DFT results

With phonons alone in r2SCAN, at 300 K, we obtain for Pd3Ag4 in R-3m (spin-orbit: if heavy) an electron-phonon resistivity ρ_e-ph at T = 300 K of 3.09 μΩ cm and a r2SCAN electron mean free path at 300 K, including any spin-orbit correction of 43.0 nm.
With r²SCAN, we obtain for ZrCuKTe3 in Pnma, #62 a modulus of rigidity (G) of 16 GPa and a Young's modulus of 39 GPa.
Calculations on Mn2PrGe2 in I4/mmm, #139 with r²SCAN (remark: 4f moments left out) yield a maximum atomic magnetic moment μ_max of 3.67 Bohr magnetons, a magnetic polarization J of 0.00 T, an absolute spin polarisation at the Fermi level of 0.00 % and an energetic preference for ferromagnetism over the lowest-lying alternative ordering of -81 meV per magnetic atom. In experiments on it, the ordered moment is 2.8 μB (for Mn, 2 K, neutron diffraction) and the saturation moment per atom is 0.78 μB (ThCr2Si2 type, powder, 4.2 K, at 20 kOe, Faraday method).
With Meep, on r2SCAN+rVV10 with the gap of HSE06, we obtain for ordered Mg0.75Zn0.25Te in P-43m, #215 an extinction ratio of the wire grid at 365 nm of 3.2 dB and a pass-axis transmittance of the wire grid at 365 nm of 91 %.
Calculations on ScPtCu2 in Pmmn with r²SCAN yield a bulk modulus K of 143 GPa.
Calculations on MnPdCr4S8 in F-43m with r²SCAN yield a net spin moment of 1.1 μB per atom.
Calculations on CaV4O9 in P4/n with r2SCAN+U (remark: without scattering by spins) yield a lattice thermal conductivity along the a axis at 300 K from the Boltzmann transport equation with r2SCAN+U of 10.35 W/m-K, a b-axis κ_L at 300 K from the phonon BTE with r2SCAN+U of 10.35 W/m-K, a lattice thermal conductivity along the c axis at 300 K (BTE, r2SCAN+U) of 4.38 W/m-K, a phonon thermal conductivity κ_ph in the direction where it is highest, from the Boltzmann equation with r2SCAN+U at 300 K of 10.35 W/m-K and an orientation-averaged κ_ph at 300 K with all elements monoisotopic (Boltzmann transport, r2SCAN with a Hubbard U correction) of 8.42 W/m-K.
Calculations on HfSiO4 in I41/amd, #141 with r2SCAN0 yield a calculated direct gap E_g^dir of 8.88 eV, a mass per unit volume of 7.04 g/cc and an energy relative to competing phases of -44 meV/atom. When it is measured, the density is 6.97 g/cm³ (hafnon (zircon type)).
Calculations on MgScSbTe in P63mc, #186 (gap: own, wavelength: 365, period: 100, width: 30, height: 150) with Meep, on r2SCAN+rVV10 yield an extinction ratio of the wire grid at 365 nm of 36.9 dB and a pass-axis transmittance of the wire grid at 365 nm of 64 %.
With r2SCAN+rVV10, we obtain for SrCu2As2 in I4/mmm a mass per unit volume of 6.47 g/cc, an energy relative to competing phases of 14 meV/atom, an E_coh per atom of 3.87 eV atom⁻¹ and an electronic density of states at the Fermi level N(E_F) of 0.35 per eV per atom.
Calculations on InSbS4 in P2/m with r2SCAN+rVV10 yield a lattice thermal conductivity along the most conductive direction at 300 K (BTE, r2SCAN) of 11.66 W/m-K.
Calculations on a (100)-oriented orthorhombic CrGdO3 surface with r2SCAN+U yield an E_surf of 1.7 J/m^2.
Calculations on Be2GeSiN4 in I-4, #82 with r2SCAN+rVV10 yield a net spin moment of 0.0 μB per atom.
Calculations on α-FeSO4 with Boltzmann equation in r2SCAN+U yield an off-diagonal share of the phonon thermal conductivity at 300 K in an r2SCAN+U BTE calculation of 5.03 % and a r2SCAN+U BTE mode-averaged phonon linewidth normalized by frequency at 300 K of 2.12 %.
Calculations on ordered Hf0.8Zr0.2N in I4/m, #87 with isotropic Eliashberg theory in r2SCAN yield a r2SCAN superconducting transition temperature from isotropic Eliashberg theory of 10.9 K.
Calculations on α-ZnP2O6 in C2/c (temperature: 60) with r²SCAN yield a lattice thermal conductivity along the most conductive direction at 60 K (BTE, r2SCAN) of 42.52 W/m-K, an isotopically pure average lattice thermal conductivity at 60 K (r2SCAN, BTE) of 29.08 W/m-K, a 4ph scattering rate Γ_4ph normalised by the total rate for heat-carrying modes at 60 K (BTE with r2SCAN force constants) of 3.8 %, a phonon mean free path at which the normalized cumulative κ_L reaches 0.5 (BTE with r2SCAN, T = 60 K) of 347.5 nm, a r2SCAN phonon thermal conductivity in the a direction at 60 K from Boltzmann transport theory of 20.75 W/m-K and a BTE-calculated b-direction phonon thermal conductivity κ_ph at 60 K in r2SCAN of 20.26 W/m-K.